DFT results

BLYP predicts that orthorhombic ordered HfVSi$_{0.5}$Ge$_{0.5}$ in Cmcm has a DOS within ~0.4 eV of E$_{F}$ of 0.618 states/eV per atom.
Measurements on FePd3 (Cu3Au type, Pm-3m) find a saturation moment per atom of 1.1 μB (atomically ordered, low temperature). DFT-r2SCAN predicts that L12 FePd3 in Pm-3m (spins alternating (111) planes) has a total magnetic moment per atom of 0.00 μB per atom.
DFT-HSE06 gives tetragonal Nb$_{2}$Co$_{5}$NiAl$_{4}$ intermetallic in I4/mmm a V/N of 12.0 Å3/atom.
DFT-PBEsol predicts that trigonal BaErP$_{2}$O$_{8}$ in P$\bar{3}$m1 has a mass per unit volume of 4.390 g/cc, an average distance from each atom to its closest neighbor of 1.701 angstrom, a lattice parameter a of 5.355 angstrom, a unit-cell edge length c of 7.532 angstrom and an Er-site bond length averaged over the 6 nearest neighbours of 2.163 angstrom.
mBJ gives orthorhombic titanium palladium gallium antimonide (Ti$_{2}$Pd$_{2}$GaSb) in Ama2 (at 10 GPa) a computed minimum direct band gap of 0.633 eV.
DFT-PBEsol gives tetragonal sodium gallium iodide (Na$_{3}$GaI$_{4}$) in I4/mmm (uniaxial [110] strain of +3%) a strain energy per atom of 1.595 meV per atom and a uniaxial stress (+ tensile, − compressive) of 0.544 GPa.
Experiment gives SrAl2O4 (P21) an optical gap of 6.5 eV (onset of fundamental absorption in VUV spectra). DFT-HSE06 predicts that monoclinic SrAl$_{2}$O$_{4}$ has a computed E$_{g}$ of 5.96 eV.
In experiments on unstrained PtTe2 (P-3m1), the volume is 24.43 Å³/atom (diffraction). DFT-HSE06 gives moncheite (PtTe$_{2}$) ((0001) plane strained biaxially by -1%) a V/N of 25.1 Å3/atom.